low-temperature tetragonal NiLa2O4 by DFT (r2SCAN) => largest atomic moment 1.52 μB, magnetisation 0.00 T, lead of parallel spins over the best other order -185 meV per magnetic atom; vs measured: ordered moment 1.7 μB (for Ni, roughly)